First-principles data

Formula & Space group & Case & Functional & Remark & Top optical phonon [cm-1] & observed \\
\hline
ordered Ba₀.₅Ca₀.₅F & R3̄m, no. 166 & -0.8% uniaxial deformation along [112̄0] & SevenNet-l3i5+D3(BJ) (machine-learned potential) & without LO-TO splitting & 319 & - \\
Cu₃AsS₄ & P4̄3m, no. 215 & (111) in-plane biaxial strain of +3%, no out-of-plane cell relaxation & PET-MAD-S 1.6 (machine-learned potential) & without LO-TO splitting & 297 & - \\
PtAg & P-6m2 & - & DFT (PBEsol) & without LO-TO splitting & 189 & - \\
ordered Si₀.₅Ge₀.₅ & P3m1, no. 156 & ε_biax = +4.5% in the (0001) plane & PET-MAD-S 1.6 (machine-learned potential) & without LO-TO splitting & 404 & Si0.5Ge0.5 (diamond-type random alloy, Fd-3m): highest zone-centre phonon = 490 cm⁻¹ (film, 300 K, Raman scattering) \\
Zr₂Pd & I4/mcm, no. 140 & - & BEEF-vdW & without LO-TO splitting & 230 & - \\
GeSSe & Cc, no. 9 & - & r2SCAN meta-GGA & without LO-TO splitting & 384 & - \\
AlGa₂In₃Sb₆ & P4̄m2, no. 115 & - & DFT (PBEsol) & without LO-TO splitting & 307 & - \\
Nb3Ir & Pm-3n & -0.5% biaxial strain in the (001) plane & DFT (PBEsol) & without LO-TO splitting & 297 & - \\
Hg2ZnSe3 & P3m1 & - & DFT-LDA & without LO-TO splitting & 230 & - \\
Mg2SeTe & R-3m & at 1 GPa & r2SCAN meta-GGA & without LO-TO splitting & 313 & - \\
ordered Ta₂Ge₀.₅Si₀.₅ & I422, no. 97 & - & PET-OMat-S (machine-learned potential) & without LO-TO splitting & 381 & - \\
IrCdRbH₆ & F4̄3m, no. 216 & - & BLYP+D3(BJ)+SOC & without LO-TO splitting & 1998 & - \\
Ca₂KCsP₂ & P4mm, no. 99 & - & DFT (PBEsol) & without LO-TO splitting & 248 & - \\
NbTlO₄ & Pnc2, no. 30 & - & r2SCAN meta-GGA & without LO-TO splitting & 823 & - \\
Sn₂Te₅ & C2/m, no. 12 & - & r2SCAN meta-GGA & without LO-TO splitting & 173 & - \\
Al₅PBi₂Sb₂ & R3m, no. 160 & ε_biax = +1.6% in the (0001) plane & DFT (PBEsol) & without LO-TO splitting & 405 & - \\